First-principles data

r2SCAN meta-GGA run on Na2Pd3Ge5 (Ibam) finished: magnetic moment = 0.00 Bohr magnetons per atom
r2SCAN meta-GGA run on copper antimony diselenide (CuSbSe2) (F-43m, cubic) finished: magnetic moment = 0.00 Bohr magnetons per atom
rev-vdW-DF2 run on dirubidium oxide (Rb2O) (P-3m1, trigonal) finished: atomic volume = 30.0 Å3/atom; vs measured: Rb2O (Fm-3m): volume = 25.52 Å³/atom (diffraction)
r2SCAN meta-GGA run on K3AsO3 (P213) finished: ΔEf = -1.72 eV per atom
r²SCAN+rVV10 run on chalcopyrite cadmium germanium diarsenide finished: ρ = 5.58 g cm⁻³, energy above the convex hull of competing phases = -15 meV atom⁻¹, cohesion energy = 3.01 eV per atom; vs measured: density = 5.6 g/cm³ (crystalline state)
r²SCAN+rVV10 run on ditantalum silicide (Ta2Si) (I4/mcm, tetragonal) finished: α_sol (flat surface) = 45 %, plasmonic quality factor −ε1/ε2 at 633 nm = 0.00, power reflection coefficient at 633 nm = 50 %, visible light transmission (VLT) at 10 nm film thickness = 20 %, reflectance contrast between polarisations at 633 nm = 12 points, second-largest principal plasma energy ħω_p as a fraction of the largest = 0.79
phonons alone in PBEsol, at 300 K run on ZrBeSi (P-6m2) finished: electron mean free path at room temperature = 38.4 nm
r2SCAN meta-GGA run on RbMoO3(OH) (P1) finished: atomic volume = 14.9 Å3/atom
perturbation theory (r²SCAN) run on InTiTaO6 (Pc, monoclinic), temperature: 300, bands: hse06, carriers: holes, doping: 19 finished: high-frequency dielectric constant used as input to AMSET = 5.1
HSE06 hybrid DFT run on K3AgBr4 (Pm-3m) finished: calculated smallest direct gap = 3.50 eV
r²SCAN+rVV10 run on YB2C2 (P4/mbm, tetragonal) finished: atomic volume = 10.1 Å3/atom
the Bethe-Salpeter equation (on r²SCAN's bands) run on KMoO2N (Pbcm, orthorhombic) finished: S1 exciton binding energy (BSE) = 0.996 eV, splitting between the lowest singlet and the lowest bright exciton = 15 meV, offset above S1 of the lowest singlet exciton that is not optically dark = 15 meV, total oscillator strength of the lowest bright exciton = 4.41 per nm³, oscillator strength of the first bright exciton along its strongest polarization direction = 13.2 per nm³, exciton singlet–triplet splitting = 200.1 meV